Task: estimate the Vashishta (force field) result for InP [P42/mnm].
Answer: atomic volume 27.6 Å³/atom
In experiments on InP (F-43m), the volume is 25.41 Å³/atom (diffraction).

Q: What does HSEsol give for the neutral N interstitial in Au3In [Pm-3m] (32-atom host supercell)?
A: The density of states within about 0.4 eV of the Fermi energy is 0.285 states/eV per atom.

Task: estimate the r²SCAN result for the (110) surface of Hf3Ru2Ni [P4/mmm] (9.0 Å film).
Answer: vacuum work function 4.31 eV

Q: What does GGA-PBEsol give for the (100) surface of K2SnBr4 [C2/m] (12.4 Å film)?
A: The VBM depth below vacuum is 6.12 eV.

Q: What does GGA-PBEsol give for CdAs2(001) [P41212] (film 10.3 angstroms in thickness)?
A: The electron affinity (EA) is 3.56 eV.

Task: estimate the GGA-PBEsol result for CaSb [R3m].
Answer: formation energy per atom -0.84 eV per atom

Task: estimate the GGA-PBEsol result for Ti2IrSi2 [P4/mbm].
Answer: elastic constant C33 271.5 GPa, elastic constant C44 126.6 GPa, isotropic Poisson ratio (VRH) 0.237, aggregate compressional wave velocity V_P 6.741 km s⁻¹, polycrystalline transverse sound velocity 3.958 km s⁻¹ and elastic-constant Debye temperature T_D 537.3 K

Task: estimate the optB88-vdW result for Zn substituting for Hg in HgGeSe [P3m1] (site fraction 1/9) (remark: doubtful: it includes the strain energy of another functional's geometry).
Answer: ΔE_sub 0.37 eV